Calculated properties

compound & space group & system & theory & remark & result & lab value \\
\hline
Ga2B2P3Sb & R3m & on the lattice of Al2B2P3Sb & PBEsol & - & lowest zone-center optical phonon frequency (negative if imaginary) 68.34 cm^-1 & - \\
AlCu2W & P4mm, no. 99 & - & MACE-MPA-0 (machine-learned potential) & - & average volume per atom 13 Å³/atom & - \\
CaRuO3 & Cmcm & - & revTPSS & doubtful: a missing or small moment may come from starting with too little spin, or none & calculated band gap 0.0 eV & CaRuO3 (Pnma): band gap = 0 eV (a metal, no gap) \\
RbKS & P42/mmc & - & GW (G0W0 from HSE06) & - & calculated band gap 3.9 eV & - \\
Pt3ZnTi8 & C2/m, no. 12 & - & r²SCAN & - & heat of formation -0.6 eV/atom & - \\
GaAl3Sb3As & Pmm2 & -1.5% biaxial strain in the (100) plane & r²SCAN & without LO-TO splitting & highest phonon wavenumber at q = 0 (without LO–TO splitting) 355 cm^-1 & - \\
CuAuTi4 & P4/mmm, no. 123 & - & r²SCAN & - & D_calc 7.776 g/cm3; mean nearest-neighbour (NN) spacing 2.756 Å; unit cell dimension a 2.964 Å; cell parameter along the c axis 10.98 Å; ⟨dNN⟩ (Au site, 8-fold coordination) 2.856 Å & - \\
CrB-type YGe & - & -1.6% biaxial strain in the (001) plane & r²SCAN & - & average DOS within approximately ±0.2 eV of the Fermi level 0.479 states/eV per atom; mean Fermi speed 4.765 10⁵ m/s; strain energy 6.856 meV/atom; mean in-plane normal stress in the tension-positive convention -3.140 GPa & - \\
RhCaGeSi2 & I4mm, no. 107 & - & r2SCAN+SOC & - & average volume per atom 18 Å³/atom & - \\
AlPt6Sc & P4/mmm, no. 123 & - & BEEF-vdW & - & heat of formation -0.8 eV/atom & - \\
HfPt2Ni & P4/mmm & - & HSE06 & - & calculated band gap 0.0 eV & - \\
CuNi2Pt3 & P4/mmm, no. 123 & - & PBEsol & - & total magnetic moment per atom 0.4 Bohr magnetons per atom & - \\
Cd3S2Se & R3m, no. 160 & - & Stillinger-Weber (force field) & - & average volume per atom 26 Å³/atom & - \\
Ru5Ta & P-62m, no. 189 & - & WC & - & average DOS within approximately ±0.2 eV of the Fermi level 1.042 states/eV per atom & - \\
Sn3Os2FeNb3Li3 & Imm2, no. 44 & - & MACE-MPA-0 (machine-learned potential) & - & average volume per atom 15 Å³/atom & - \\
Ga3AsN2 & P3m1, no. 156 & - & HSE06 & - & calculated band gap 0.0 eV & - \\
SnAu2BaTe4 & I222, no. 23 & - & HSE06 & - & calculated smallest direct gap 0.869 eV & - \\
Na2LiRhCl6 & R3 & +1.6% uniaxial strain along [0001], other dimensions held & vdW-DF & - & strain energy 0.507 meV/atom; longitudinal stress in uniaxial tension (+) or compression (−) 0.403 GPa & - \\
stishovite (SiO2) & P4_2/mnm, no. 136 & -2% uniaxial strain along [100] & SCAN & - & average volume per atom 8 Å³/atom & unstrained SiO2 (P42/mnm): volume = 7.76 Å³/atom (diffraction) \\
ordered Cs0.6Li0.4I & Imm2, no. 44 & - & PBEsol & - & average volume per atom 40 Å³/atom & - \\
InTe & R3m, no. 160 & -4.5% biaxial strain in the (0001) plane & HSE06+D3(BJ) & - & calculated band gap 1.1 eV & unstrained InTe (tetragonal TlSe-type, I4/mcm): band gap = 0.4 eV (77 K, scanning tunnelling spectroscopy) \\
RuMn2Si & F-43m, no. 216 & - & PBEsol & doubtful; without LO-TO splitting & highest phonon wavenumber at q = 0 (without LO–TO splitting) 332 cm^-1 & - \\
Hg3Zn2Se2Te3 & R3m & - & PET-OMat-S (machine-learned potential) & - & Voigt–Reuss–Hill shear modulus 15.83 GPa; aggregate Young's modulus Y (VRH) 41.83 GPa; elastic constant C11 61.60 GPa; elastic constant C12 26.71 GPa; elastic constant C13 25.12 GPa; elastic constant C33 75.18 GPa & - \\
SnO2 & Ibam, no. 72 & - & HSE06 & - & calculated band gap 3.2 eV & SnO2 (rutile, P42/mnm): band gap = 3.6 eV (direct, low temperature) \\
GaInO3 & R3c, no. 161 & +1.5% biaxial strain in the (0001) plane, other dimensions held & r²SCAN & - & strain energy 7.625 meV/atom; mean in-plane normal stress in the tension-positive convention 7.161 GPa & - \\
NbTaGe & Fmmm, no. 69 & on the lattice of TaNbSi & PBEsol+DMFT & - & maximum dynamically screened moment of a d shell in the paramagnetic state 0.066 Bohr magnetons; highest instantaneous on-site magnetic moment of the d electrons 1.726 Bohr magnetons; m*/m_band 1.057 & - \\
La2NiN2 & I4/mmm & - & LDA & - & average volume per atom 16 Å³/atom & - \\
Al3InP2Sb2 & R3m, no. 160 & +1% biaxial strain in the (0001) plane & HSE06 & without LO-TO splitting & highest phonon wavenumber at q = 0 (without LO–TO splitting) 435 cm^-1 & - \\
Zn2Mg2SeTe3 & Cm, no. 8 & - & HSE06 & doubtful: it includes the strain energy of another functional's geometry & heat of formation -0.9 eV/atom & - \\
InPt2Fe & P4/mmm, no. 123 & - & WC & not the ground state; doubtful: it includes the strain energy of another functional's geometry & heat of formation -0.2 eV/atom & - \\
Zn6MgS7 & R3m, no. 160 & - & PBEsol & without LO-TO splitting & highest phonon wavenumber at q = 0 (without LO–TO splitting) 403 cm^-1 & - \\
InSrF5 & P-1, no. 2 & - & HSE06 & - & calculated band gap 5.7 eV & - \\